With r2SCAN+U, we obtain for MoLi$_{2}$O$_{3}$ (C2/m, no. 12) a theoretical electronic band gap of 1.42 eV. With DD-r2SCANH with spin-orbit coupling, we obtain for Ba3PbS4 (Pm-3m) a theoretical electronic band gap of 1.47 eV. Calculations on tetragonal scheelite BiVO4 (I41/a) (no spin) with r2SCAN+rVV10 yield a theoretical electronic band gap of 2.37 eV. Calculations on Nb3Ir (Pm-3n) with r2SCAN meta-GGA yield a theoretical electronic band gap of 0.00 eV. As measured, it has a band gap of 0 eV (A15, a metal, no gap). With DFT (PBEsol), we obtain for BeIr$_{2}$Lu$_{2}$ (Immm, no. 71) a theoretical electronic band gap of 0.00 eV. With r2SCAN+rVV10, we obtain for Pt2TeCl2 (Ibam) a theoretical electronic band gap of 1.17 eV. Calculations on Na$_{4}$P$_{2}$S$_{6}$ (C2/m, no. 12) with r2SCAN+rVV10 yield a theoretical electronic band gap of 3.21 eV. Calculations on HgSbO$_{3}$ (P$\bar{3}$1m, no. 162) with HSE06 hybrid DFT yield a theoretical electronic band gap of 1.98 eV. Calculations on Rb2Tl2BaV2O8 (R-3m) with r2SCAN+rVV10 yield a theoretical electronic band gap of 3.81 eV. Calculations on Ag$_{2}$LiCs$_{3}$Te$_{3}$ (P3m1, no. 156) with DD-RSH-CAM with spin-orbit coupling yield a theoretical electronic band gap of 1.97 eV. Calculations on H$_{3}$OPbI$_{3}$ (R3, no. 146) with HSE06 hybrid DFT yield a theoretical electronic band gap of 3.67 eV. Calculations on cubic BiBa$_{2}$SbO$_{6}$ with HSE06 hybrid DFT yield a theoretical electronic band gap of 2.75 eV. With DD-r2SCANH with spin-orbit coupling, we obtain for ZrRaO$_{3}$ (Pm$\bar{3}$m, no. 221) a theoretical electronic band gap of 5.55 eV. Calculations on RbSb$_{3}$O$_{4}$Cl$_{2}$ (Amm2, no. 38) with r2SCAN meta-GGA yield a theoretical electronic band gap of 2.43 eV. With an optimally tuned hybrid with spin-orbit coupling, we obtain for zircon-type ScAsO$_{4}$ (I4$_{1}$/amd, no. 141) a theoretical electronic band gap of 7.14 eV. Calculations on RuRhSb2 (Pmc21) with r2SCAN meta-GGA yield a theoretical electronic band gap of 0.00 eV. With DD-r2SCANH, we obtain for orthorhombic MgSiN$_{2}$ (Pna2$_{1}$, no. 33) a theoretical electronic band gap of 6.60 eV. When it is measured, the band gap is 5.6 eV (wurtzite-type superstructure, orthorhombic, powder, X-ray absorption and emission spectroscopy). Calculations on PtCaSi$_{3}$ (Cmm2, no. 35) with r2SCAN meta-GGA yield a theoretical electronic band gap of 0.00 eV. Experiment gives PtCaSi3 (I4mm) a band gap of 0 eV (a metal, no gap). Calculations on InScCs$_{2}$Br$_{6}$ (Fm$\bar{3}$m, no. 225) with HSE06 hybrid DFT yield a theoretical electronic band gap of 3.02 eV. Calculations on SrMg2In2N4 (Cm) (start: r²SCAN) with GW (G₀W₀@r2SCAN) yield a theoretical electronic band gap of 1.84 eV. Calculations on Sb$_{3}$AsO$_{6}$ (P2$_{1}$, no. 4) with r2SCAN+rVV10 yield a theoretical electronic band gap of 3.54 eV. Calculations on ZnCaPCl (P6$_{3}$mc, no. 186) with HSE06 hybrid DFT yield a theoretical electronic band gap of 2.44 eV. Calculations on PdNa$_{2}$H$_{6}$ (Fm$\bar{3}$m, no. 225) with r2SCAN meta-GGA yield a theoretical electronic band gap of 3.24 eV. Calculations on RbNa8Ga3P6 (Pnma) with HSE06 hybrid DFT yield a theoretical electronic band gap of 1.44 eV.